Computed values

Pd2PtCd2O8 [C2/m] was studied in AM05, where its theoretical minimum direct band gap equals 1.109 eV.

Within DFT-r2SCAN, BaPbTi2O6 [Amm2] (+0.8% uniaxial strain along [010]) is found to have a theoretical minimum direct band gap of 2.902 eV.

post-aragonite CaCO3 (at 2 GPa) was studied in DD-RSH-CAM, where its theoretical minimum direct band gap equals 8.847 eV.

NaSrGeNbO6 [F-43m] (on the lattice of NaSrSnNbO6) was studied in mBJ, where its theoretical minimum direct band gap equals 3.354 eV.

In the lab, unstrained Lu2Si2O7 (C2/m) shows an optical gap of 7.15 eV (10 K, exciton peak in synchrotron VUV luminescence excitation). Within DD-RSH-CAM+SOC, C-type Lu2Si2O7 (+3.38% shear strain between [001] and [010]) is found to have a theoretical minimum direct band gap of 8.653 eV.

BeCaO2 [I-42d] (+0.5% biaxial strain in the (001) plane) was studied in DD-PBE0, where its theoretical minimum direct band gap equals 7.569 eV and its median ħω of optical transitions equals 12.66 eV.

Experimentally, unstrained Al2SiO5 (kyanite, P-1) has a band gap of 9.4 eV (300 K, normal-incidence specular reflectance). kyanite (Al2SiO5) [P-1] (-3.6% biaxial strain in the (100) plane) was studied in DFT-HSE06, where its theoretical minimum direct band gap equals 8.284 eV.

Rb2KAg3Sb2 [R-3m] (+1% biaxial strain in the (10-10) plane) was studied in HLE16, where its theoretical minimum direct band gap equals 2.444 eV.